Simulation summary

Compound	Symmetry	Case	Theory	Remark	Work function [eV]	lab value
orthorhombic HfZrSi₂(010) surface	Pmc2₁	15.9 Å slab	r2SCAN	-	3.90	-
orthorhombic MoReS₄	Pmma	2D sheet, 2 ML	optB88-vdW	-	4.60	-
CuPt-ordered Ga₂PAs(112̄0) surface	R3m	6.0 Å slab	LDA	-	4.96	-
C40 TaSi₂(0001) surface	P6₂22	6.6 Å slab	vdW-DF-cx	-	4.36	TaSi2 (P6422): work function 4.75 eV
fluorite-type CoSi₂(110) surface	Fm3̄m	3.8 Å slab	r2SCAN	-	4.91	CoSi2 (Fm-3m): work function 4.62 eV (polycrystal)
hexagonal TaNbN₂(112̄0) surface	P6̄m2	7.4 Å slab	PBEsol	-	3.91	-
TaNbSe₂Te₂	-	2D sheet	PBE+rVV10L	doubtful	5.12	-
TaN	P-62m	(10-10) surface, 16.5 Å film	PBE	-	4.38	TaN (phase not stated): work function 4.3 eV (film, approximate, gate metal)
rutile VO₂(100) surface	P4₂/mnm	6.8 Å slab	PBEsol	-	5.68	VO2 (P21/c): work function 4.81 eV
orthorhombic NbW(010) surface	Cmme	9.1 Å slab	WC	-	4.69	-
Pt₄SeS₇	-	chlorine at the sulfur position (site 1 of 3) in a sheet, on 1 of 21 sublattice sites	PBEsol	doubtful	4.99	-
FeSi-type RuSi(001) surface	-	4.7 Å slab	PBE	-	4.57	-